Computed values

1. BiCl3 (space group P21/c): r²SCAN+D4 atomic volume 26 Å³ per atom [lab value: BiCl3 (Pna21): volume = 27.58 Å³/atom (diffraction)]
2. Rb2AgSbTe4 (space group Fddd): r²SCAN+rVV10 atomic volume 37 Å³ per atom
3. Sr4N2Cl5 (space group Immm): r²SCAN+rVV10 atomic volume 24 Å³ per atom
4. CsNaAuP (space group Cmcm): PBE atomic volume 35 Å³ per atom
5. Na2MnSnS4 (space group I-4): r²SCAN atomic volume 25 Å³ per atom
6. BaPbI2Cl2 (space group P-4m2): HSE06+D3 atomic volume 37 Å³ per atom
7. La2Rh9B6 (space group P6/mmm): PBE atomic volume 14 Å³ per atom
8. LiCo2CrO4 (space group P-1): r²SCAN+U atomic volume 9 Å³ per atom